DFT results

CsKTeCl4I2 [I-4m2] / PBEsol / atomic volume: 34.8 Å³ per atom
tetragonal Ga$_{2}$Ti$_{2}$Hf(100) [P4/mbm, tetragonal], 7.2 Å film / WC (remark: doubtful: it includes the strain energy of another functional's geometry) / γ$_{surf}$: 2.21 J m-2
monoclinic Al$_{6}$Ni$_{2}$Pt$_{3}$Co [C2/m, monoclinic], Cd incorporated on the Al sublattice ($\mathrm{Cd_{Al}}$) (next to 2 Co, 2 Ni and 4 Pt), 1 in 12 / PBEsol (remark: not the ground state) / DOS within ~0.4 eV of E$_{F}$: 0.438 states/eV per atom / spin polarisation in the vicinity of the Fermi level: -9.45 % / total spin moment m$_{s}$ of the cell: 1.823 μ_B / largest atomic spin magnetic moment: 0.833 μ_B
cubic Cr$_{4}$WHf [F$\bar{4}$3m, cubic], Cu incorporated on the Cr sublattice ($\mathrm{Cu_{Cr}}$), 1 in 16 / BLYP / DOS within ~0.4 eV of E$_{F}$: 1.009 states/eV per atom
trigonal AlSrSiH(11$\bar{2}$0) [P3m1, trigonal], 4.2 Å film / r²SCAN / ionization energy: 3.83 eV
tetragonal Sr$_{2}$Ba$_{2}$P$_{2}$O [I4/mmm, tetragonal] / HSE06 / Voigt–Reuss–Hill shear modulus: 32.04 GPa / polycrystalline Young's modulus (Hill): 79.24 GPa / second-order elastic constant C$_{11}$: 107.9 GPa / second-order elastic constant C$_{12}$: 23.56 GPa / second-order elastic constant C$_{13}$: 24.20 GPa / second-order elastic constant C$_{33}$: 92.55 GPa
Cd2Zn3S2Se3 [Imm2], (100) surface, 6.0 Å film / HISS / electron affinity: 3.51 eV
tetragonal NiBa$_{3}$N$_{2}$O [P4/mmm, tetragonal], S incorporated on the N sublattice ($\mathrm{S_{N}}$), 1 in 8 / r²SCAN / largest atomic spin magnetic moment: 1.088 μ_B
HfZr2TiN4 [C2/m], neutral Hf vacancy, 32-atom cell, from the pure elements / PET-OMAD-S (machine-learned potential) / formation energy E$_{f}$: 3.48 eV
NaCaClBr2 [Cmcm], Se substituting for Br, 1 in 12 / HSE06 / calculated largest E$_{g}$ near the Fermi energy: 2.620 eV / calculated gap between the highest occupied and lowest unoccupied levels: 2.283 eV / total spin moment m$_{s}$ of the cell: 1 μ_B / largest atomic spin magnetic moment: 0.711 μ_B
rhombohedral KO$_{3}$Br(11$\bar{2}$0) [R3m, rhombohedral], 8.9 Å film / PET-MAD-S 1.6+D3(BJ) (machine-learned potential) / γ$_{surf}$: 0.28 J m-2
monoclinic Ta$_{3}$Ti$_{3}$Ge$_{4}$ [C2, monoclinic], As incorporated on the Ge sublattice ($\mathrm{As_{Ge}}$) (site 2 of 3), 1 in 12 / r2SCAN+SOC / DOS within ~0.4 eV of E$_{F}$: 0.349 states/eV per atom
CdZn2O3 [I4/mmm], (110) surface, 9.0 Å film / MACE-MPA-0 (machine-learned potential) / γ$_{surf}$: 0.38 J m-2
MnPt2Sn4 [R-3m] / PBEsol / formation enthalpy: -0.36 eV/atom
trigonal BiMgBaH(11$\bar{2}$0) [P3m1, trigonal], 12.0 Å film / PBEsol / calculated energy band gap: 1.06 eV
trigonal Al$_{2}$SrH$_{2}$(11$\bar{2}$0) [P$\bar{3}$m1, trigonal], 6.8 Å film / vdW-DF2 (remark: doubtful: it includes the strain energy of another functional's geometry) / γ$_{surf}$: 0.95 J m-2
Na2TaVSe4 [P-6m2], I substituting for Se (3-fold site), 1 in 16 / r²SCAN / unit-cell edge length a: 3.601 Å / c: 14.75 Å / average distance from the dopant site to its 3 nearest neighbors: 2.908 Å / ΔV/V (per-atom volumes): 5.442 %
cubic V$_{7}$Ge [Pm$\bar{3}$, cubic], Sn incorporated on the Ge sublattice ($\mathrm{Sn_{Ge}}$), 1 in 4 / LDA (remark: doubtful: it includes the strain energy of another functional's geometry) / substitution energy: 1.32 eV
cubic IrCrVSi(110) [F$\bar{4}$3m, cubic], 4.1 Å film / v2-sregTM (remark: doubtful) / vacuum work function: 4.73 eV
Be2CuGaS4 [I-42m, #121] / PBEsol / second-order elastic constant C$_{33}$: 140.3 GPa / second-order elastic constant C$_{44}$: 65.54 GPa / VRH Poisson's ratio: 0.274 / longitudinal sound velocity v$_{l}$ (polycrystalline): 6.639 km s⁻¹ / transverse elastic wave velocity in the polycrystal: 3.703 km s⁻¹ / θ$_{D}$^el: 485.6 K
monoclinic NiFeSe$_{4}$ [C2/m, monoclinic], nanosheet, 1 layer / r²SCAN / DOS within ~0.2 eV of E$_{F}$: 0.343 states/eV per atom / spin polarisation in the vicinity of the Fermi level: -59.04 % / largest atomic spin magnetic moment: 1.981 μ_B
tetragonal Mo$_{6}$VNb [P4/mmm, tetragonal], Zr incorporated on the Nb sublattice ($\mathrm{Zr_{Nb}}$), 1 in 4 / LDA / DOS within ~0.4 eV of E$_{F}$: 0.588 states/eV per atom
tetragonal ZrRb$_{2}$Cl$_{4}$Br$_{2}$(101) [I4/m, tetragonal], 17.9 Å film / GAM (remark: doubtful: it includes the strain energy of another functional's geometry) / γ$_{surf}$: 0.07 J m-2
orthorhombic lithium indium sulfide (LiInS$_{2}$) [Pna2$_{1}$, orthorhombic] / PET-OMat-S (machine-learned potential) / atomic volume: 23.4 Å³ per atom; vs expt.: volume 22.43 Å³/atom (diffraction)
tetragonal Nb$_{4}$HfN$_{5}$ [I4/m, tetragonal] / rev-vdW-DF2 / DOS within ~0.2 eV of E$_{F}$: 0.319 states/eV per atom
orthorhombic RhMg$_{2}$(001) [Cmcm, orthorhombic], 13.4 Å film / vdW-DF3-opt1 / DOS within ~0.2 eV of E$_{F}$: 0.356 states/eV per atom
ZnHgS$_{2}$, (100)-oriented film, about 10 Å thick (on the ordered crystal's own axes), with Te for the outermost S / HSE06 / ionization energy: 5.94 eV
tetragonal ScYN$_{2}$(001) [I4$_{1}$/amd, tetragonal], 13.9 Å film / TASK / ionization energy: 2.83 eV
trigonal CuNiCo$_{2}$(11$\bar{2}$0) [P3m1, trigonal], 3.7 Å film / r²SCAN (remark: doubtful) / spin polarisation in the vicinity of the Fermi level: -59.60 %
monoclinic AlInS$_{2}$(100) [C2, monoclinic], 5.0 Å film / HSE06 / calculated minimum direct energy gap: 3.669 eV
tetragonal CaSrO$_{2}$(110) [P4/mmm, tetragonal], 7.4 Å film / LDA (remark: doubtful: it includes the strain energy of another functional's geometry) / γ$_{surf}$: 0.85 J m-2
CaCuBi [P63mc], (10-10) surface, 15.9 Å film / MACE-MPA-0 (machine-learned potential) / γ$_{surf}$: 0.73 J m-2